DFT results

B2 ZnLu in Pm-3m; DFT-PBEsol; density of states within about 0.2 eV of the Fermi level 0.847 states/eV per atom; mean Fermi velocity 3.998 10⁵ m/s
RhIr₂Se₈ in P-1; rMS-RPBEl; density of states within about 0.4 eV of the Fermi level 0.344 states/eV per atom
C16H8N2 in P-1, at 3 GPa; HSE06+D3; lattice constant a 3.557 Å; lattice constant b 7.995 Å; lattice constant c 8.738 Å; density 1.627 g/cm³; mean distance to the nearest neighbour 1.166 Å; shortest distance from N to its first shell of neighbours 1.155 Å [measured: C16H8N2 (P-1): a = 3.798, b = 8.391, c = 9.099 Å (103 K, X-ray diffraction, on the paper's own axes)]
BeCd₃Se₄ in R3m; DFT (r2SCAN); volume 25.9 Å³/atom
Fe₃CrTe₄ in P-43m; optB88-vdW; density of states within about 0.2 eV of the Fermi level 1.424 states/eV per atom; spin polarisation near the Fermi level -27.88 %; largest spin moment on one atom 1.975 μB
Ta₂VScO₈ in P2, -1.5% (001) biaxial strain; SCAN+rVV10; largest spin moment on one atom 1.820 μB
W₆Ti₇ in R-3m; SCAN+rVV10; density of states within about 0.4 eV of the Fermi level 1.092 states/eV per atom
Bi₂O₃ in P31c, -3.6% (0001) biaxial strain; DFT-PBEsol; lattice constant a 7.404 Å; lattice constant c 6.060 Å; density 10.76 g/cm³; mean distance to the nearest neighbour 2.165 Å; shortest distance from Bi to its first shell of neighbours 2.162 Å; longest distance from Bi to its first shell of neighbours 2.554 Å [measured: unstrained Bi2O3 (bismite, P21/c): density = 9.37 g/cm³]
In₂Ag₂STe₃ in C2; TASK; electron effective mass 0.13 m_e
ScNaSSe in R3m; optB88-vdW; hole mass (harmonic mean over directions) 0.453 m_e
Re3Pt12Cu in P4/mmm; DFT-PBEsol; density of states within about 0.4 eV of the Fermi level 1.139 states/eV per atom
Ga₄Y₃GdO₁₂ in Pm; SevenNet-0 (machine-learned potential); shear modulus (Hill average) 71.15 GPa; Young's modulus (Hill average) 187.4 GPa; Poisson's ratio (Hill average) 0.317; longitudinal speed of sound in a polycrystal 6.397 km/s; transverse speed of sound in a polycrystal 3.314 km/s; elastic Debye temperature 489.7 K
SnCsH in P2₁/m; DFT-PBEsol; hole mass (harmonic mean over directions) 1.234 m_e; shear modulus (Hill average) 5.83 GPa; Young's modulus (Hill average) 15.07 GPa; Poisson's ratio (Hill average) 0.293; longitudinal speed of sound in a polycrystal 2.146 km/s
Sn₃Sr₂O₈ in C2/m; GW (G₀W₀@PBEsol); calculated smallest direct gap 4.551 eV
Ir₂SbAsS₂ in P2₁; PET-OMAD-S (machine-learned potential); volume 17.2 Å³/atom
ScPt2Ga7 in I4/mmm, +1.2% biaxial strain in the (110) plane; DFT (r2SCAN); density of states within about 0.2 eV of the Fermi level 0.253 states/eV per atom; mean in-plane stress, positive in tension 1.802 GPa